Q: What does r2SCAN give for As4GeHg2Si [I-4, no. 82] (+2% strain applied along the [001] axis)?
A: The mean atomic volume is 24.9 Å³/atom.

Q: What does HSE06 give for Al2CuNi2 [P3m1, no. 156] (remark: without LO-TO splitting)?
A: The ω_max(Γ) is 378 cm⁻¹.

Q: What does PBEsol give for Pb5SeTe4 [R-3m]?
A: The B0 is 46 GPa.

Task: estimate the r2SCAN result for cubic Nb3Sn (+1.6% strain applied along the [001] axis).
Answer: mean atomic volume 18.7 Å³/atom
Experiment gives unstrained Nb3Sn (Pm-3n) a volume of 18.33 Å³/atom (diffraction).